{"formula": "Hf2O(AsO4)2", "sg": "C2/m, monoclinic", "xc": "r²SCAN", "V/N [Å³ per atom]": 14.0}
{"formula": "NaAgMgSiO4", "sg": "Pc, monoclinic", "xc": "r2SCAN+rVV10", "V/N [Å³ per atom]": 12.6}
{"formula": "TaSiAs", "sg": "P4/nmm, tetragonal", "experiment": "volume = 16.03 Å³/atom (diffraction)", "xc": "vdW-DF-cx", "V/N [Å³ per atom]": 15.9}
{"formula": "Zr3Sn7O20", "sg": "P2/m, monoclinic", "xc": "the study of doping limits (r2SCAN, against HSE06's band edges)", "n-type doping limit below the CBM [eV]": -1.29}
{"formula": "(2 1 0)-oriented Re2P surface", "sg": "Pnma, orthorhombic", "xc": "r²SCAN", "E_vac − EF [eV]": 4.85}
{"formula": "ZnAlGe2Te5", "sg": "P3m1", "xc": "r2SCAN+rVV10", "V/N [Å³ per atom]": 29.2}
{"formula": "KMg2ScO4", "sg": "P2/m", "xc": "r2SCAN+rVV10", "enthalpy of formation [eV/atom]": -3.02}
{"formula": "RbZr2SeS3", "sg": "Cmcm, orthorhombic", "xc": "r2SCAN+rVV10", "net magnetization [μB/atom]": 0.07}
{"formula": "CaMg3O4", "sg": "R-3m, rhombohedral", "case": "start: r²SCAN", "xc": "GW (G₀W₀@r2SCAN)", "computed bandgap energy [eV]": 7.42}
{"formula": "Y7Cu16TaO32", "sg": "C2", "xc": "r2SCAN+U", "remark": "the magnetic order is undecided", "net magnetization [μB/atom]": 0.00}
{"formula": "Sc3WRu4", "sg": "P4/mmm, tetragonal", "xc": "r²SCAN", "net magnetization [μB/atom]": 0.00}
{"formula": "Al2Cr4O9", "sg": "P-3c1, trigonal", "xc": "HSE06 (on a learned potential's structures, which DFT didn't relax again where its forces were small, with any size correction from that potential's own relaxations, and in HSE06's lattice)", "remark": "here with no correction for the supercell's size", "O vacancy migration barrier along the lowest-energy path (HSE06) [eV]": 1.50}
{"formula": "Co2MnGe", "sg": "Imm2, orthorhombic", "experiment": "Co2MnGe (Fm-3m): saturation magnetisation = 1.307 T (bulk); Co2MnGe (Fm-3m): ordered moment = 3.25 μB (for Mn, XMCD)", "xc": "r²SCAN", "largest atom-resolved magnetic moment [μ_B]": 3.42, "μ_0M_s [T]": 1.57, "absolute DOS spin polarization at EF [%]": 28, "energetic preference for ferromagnetism over the lowest-lying alternative ordering [meV per magnetic atom]": 36}
{"formula": "GaAlO3", "sg": "R-3, rhombohedral", "experiment": "GaAlO3 (alloy, R-3c): band gap = 6.45 eV (film, XPS energy-loss onset)", "xc": "HSE06+D3", "computed bandgap energy [eV]": 6.31}
{"formula": "Mo5OsSi12", "sg": "C2/m", "xc": "r²SCAN", "V/N [Å³ per atom]": 13.3}
{"formula": "AgIr(SO4)2", "sg": "C2/m, monoclinic", "xc": "HSE06", "computed bandgap energy [eV]": 3.66}